crystal, symmetry, theory, V/N [A^3/atom], experiment
Cs5As3O10, C2/c, r²SCAN+rVV10, 21, -
antimony selenide, Pnma, HSE06+D3, 26, volume = 26.92 Å³/atom (diffraction)